6R-tantalum(IV) sulfide (-4.5% biaxial strain parallel to (0001), zero out-of-plane strain) was studied in r²SCAN-L, where its N(E) within ~0.2 eV of E_F equals 0.536 states/eV per atom. Within PBEsol, monoclinic TaSc2C2 (C2/c) is found to have an atomic volume of 14.2 Å³/atom. Within LDA, tetragonal Mg2Ba2As2O (I4/mmm) is found to have a hole effective mass (harmonic mean over directions) of 0.452 m_0. Within SevenNet-l3i5 (machine-learned potential), orthorhombic Re5Si (Cmmm) is found to have an atomic volume of 14.7 Å³/atom. orthorhombic Ge7C (Pmm2) (ε_biax = +2% in the (010) plane) was studied in GFN1-xTB (tight binding), where its N(E) within ~0.2 eV of E_F equals 0.073 states/eV per atom, its strain energy E_s equals 6.950 meV per atom and its mean in-plane normal stress in the tension-positive convention equals 2.529 GPa. Within HSE06+D3(BJ), triclinic C14H10B2Cl4O4 (P-1) (remark: doubtful) is found to have a hole effective mass (harmonic mean over directions) of 3.756 m_0. Within PBEsol, rhombohedral BiSrSbB2O7 (R3) is found to have a m_e* of 0.57 m_0. monoclinic Sn2H2Cl4 (P2_1/c) (at 2 gigapascals) was studied in LDA, where its computed lowest direct band-gap energy E_dir equals 3.165 eV. hexagonal CoMnGe (P6_3/mmc) (-1.5% [11-20] uniaxial strain) was studied in HISS, where its net magnetic moment μ equals 1.50 μB per atom. When CoMnGe (hexagonal Ni2In-type, P63/mmc) is measured, the saturation moment per atom is 0.9267 μB (literature measurement). Within r²SCAN+rVV10, rhombohedral Ga4NiCo2Y (R-3m) (-1.5% axial strain along [0001] at fixed cross-section) is found to have a N(E) within ~0.2 eV of E_F of 0.518 states/eV per atom, a strain energy E_s of 1.882 meV per atom and a stress along the uniaxial loading direction (positive for tension) of -2.799 GPa. BaSnO3 (R-3) was studied in PBEsol, where its atomic volume equals 16.1 Å³/atom. In experiments on BaSnO3 (Pm-3m), the volume is 13.87 Å³/atom (diffraction). Within r²SCAN, orthorhombic Pd2GeSi (Pmc2_1) (in the unit cell of Ni2GeSi) is found to have a N(E) within ~0.2 eV of E_F of 0.213 states/eV per atom.